Calculated properties

## CaAl4O7 in C2/c
a learned potential, at 300 K with vibrations, on a structure that the potential relaxed and DFT didn't results
volume at 300 K from a machine-learned potential including vibrational effects: 12.42 Å3/atom
experiment: volume = 12.32 Å³/atom (diffraction)

## yttrium orthoborate in No. 167
a learned potential, at 300 K with vibrations, on a structure that the potential relaxed and DFT didn't results
volume at 300 K from a machine-learned potential including vibrational effects: 11.82 Å3/atom
experiment: YBO3 (Cmcm): volume = 10.89 Å³/atom (diffraction)

## Mo2RuAl4B2 in No. 59
a learned potential, at 300 K with vibrations, on a structure that the potential relaxed and DFT didn't results
volume at 300 K from a machine-learned potential including vibrational effects: 12.34 Å3/atom

## BN in Amm2
a learned potential, at 300 K with vibrations, on a structure that the potential relaxed and DFT didn't results
volume at 300 K from a machine-learned potential including vibrational effects: 7.99 Å3/atom
experiment: BN (F-43m): volume = 5.91 Å³/atom (diffraction)

## OsAl in No. 221
a learned potential, at 300 K with vibrations, on a structure that the potential relaxed and DFT didn't results
volume at 300 K from a machine-learned potential including vibrational effects: 13.53 Å3/atom

## MgMnNi4SnGe in F-43m
a learned potential, at 300 K with vibrations, on a structure that the potential relaxed and DFT didn't results
volume at 300 K from a machine-learned potential including vibrational effects: 13.30 Å3/atom

## Pm3Pd20Ge6 in No. 225
a learned potential, at 300 K with vibrations, on a structure that the potential relaxed and DFT didn't results
volume at 300 K from a machine-learned potential including vibrational effects: 16.42 Å3/atom

## osmium monosilicide in No. 198
a learned potential, at 300 K with vibrations, on a structure that the potential relaxed and DFT didn't results
volume at 300 K from a machine-learned potential including vibrational effects: 13.39 Å3/atom
experiment: volume = 13.22 Å³/atom (diffraction)